First-principles data

## layered perovskite distrontium ruthenate, under biaxial strain of +3% in the (100) plane, other dimensions fixed
PBE results
remark: doubtful
total magnetic moment per atom: 0.1 μ_B/atom

## Mn5NiO8 [R-3m, #166]
PBEsol results
remark: not the ground state; doubtful: the cells may be in different spin or electronic states, so their differences needn't come from the stated change
total magnetic moment per atom: 1.4 μ_B/atom

## Fe2Ru3Ni3 [Pmmm]
PBEsol results
total magnetic moment per atom: 0.8 μ_B/atom

## Ta3VSe8, isolated sheet
HSE06 results
remark: doubtful
total magnetic moment per atom: 0.1 μ_B/atom

## Li2GdIn [Fm-3m, #225]
SCAN results
total magnetic moment per atom: 1.8 μ_B/atom

## CuFeSeTe [Pmm2, #25]
r²SCAN+rVV10 results
total magnetic moment per atom: 0.9 μ_B/atom

## NdIr3B2 [P6/mmm], -2.4% uniaxial strain along [11-20]
PBEsol results
total magnetic moment per atom: 0.5 μ_B/atom

## Sc2MnNiO6 [P21/c]
r2SCAN results
total magnetic moment per atom: 0.5 μ_B/atom

## Li7VO6 [R3, #146]
r2SCAN results
total magnetic moment per atom: 0.0 μ_B/atom

## Fe3Ni4 [C2/m], -3% biaxial strain in the (100) plane
WC results
total magnetic moment per atom: 1.5 μ_B/atom

## MgVPCl [P4/mmm, #123], (001)-plane biaxial strain: -1.5%
PBEsol results
total magnetic moment per atom: 0.0 μ_B/atom

## pyrochlore Y2Mn2O7, FM spin arrangement
PBEsol results
total magnetic moment per atom: 0.5 μ_B/atom
experiment: Y2Mn2O7 (Fd-3m): saturation moment per atom 0.4818 μB (powder, 5 K, magnetization versus field)